Computed values

Pb₂SSe(100) slab (space group Pmn2₁), 6.4 Å film | HSE06 | theoretical E_gap: 1.06 eV; vs expt.: bulk PbS0.5Se0.5 (alloy, Fm-3m): band gap = 0.33 eV (300 K)
MoW(010) slab (space group Cmmm), 8.9 Å film | PBE (remark: doubtful: it includes the strain energy of another functional's geometry) | surface energy per unit area: 3.02 J/m²